Computed values

| Formula | Symmetry | Case | Functional | Calculated smallest direct gap [eV] | experiment |
|---|---|---|---|---|---|
| AuK4I2Cl | P2/m, #10 | - | HISS | 3.812 | - |
| MgO | Fm-3m | +2% uniaxial strain along [001] | HSE06 | 6.426 | unstrained MgO (Fm-3m): band gap 7.77 eV (reflectance) |
| barium aluminum tantalate (Ba2AlTaO6) | Fm-3m, #225 | +1.5% [001] uniaxial strain | HSE06 | 4.713 | - |
| Be4SeO7 | F-43m, #216 | - | QSGW | 3.850 | - |
| KPN2 | Fd-3m | - | HSE06 | 3.921 | - |
| ordered ZnS0.5Se0.5 | P-4m2, #115 | pressurized to 3 GPa | PBEsol | 1.714 | - |
| SrCaMgAsBi | Cmc2_1, #36 | constrained to the SrCaMgAsSb lattice | LDA | 0.867 | - |
| RuVAs | F-43m, #216 | - | HSE06 | 1.933 | - |